Calculated properties

compound & space group & case & theory & result & experiment \\
\hline
As3SbSeTe5 & Cm & - & DFT (PBE) & formation energy -0.04 eV per atom & - \\
CsI & Fm-3m & +3% biaxial strain in the (111) plane, other dimensions held & PBE+D3(BJ) & calculated band gap 3.89 eV & unstrained CsI (Pm-3m): band gap 6.2 eV \\
manganese silicide Mn$_{5}$Si$_{3}$ & P6$_{3}$/mcm & - & r2SCAN meta-GGA & volume 10.9 Å³ per atom & volume 12.44 Å³/atom (diffraction) \\
B2 CuZr & - & (111) biaxial strain, ε = +3% & EAM (force field) & volume 17.4 Å³ per atom & - \\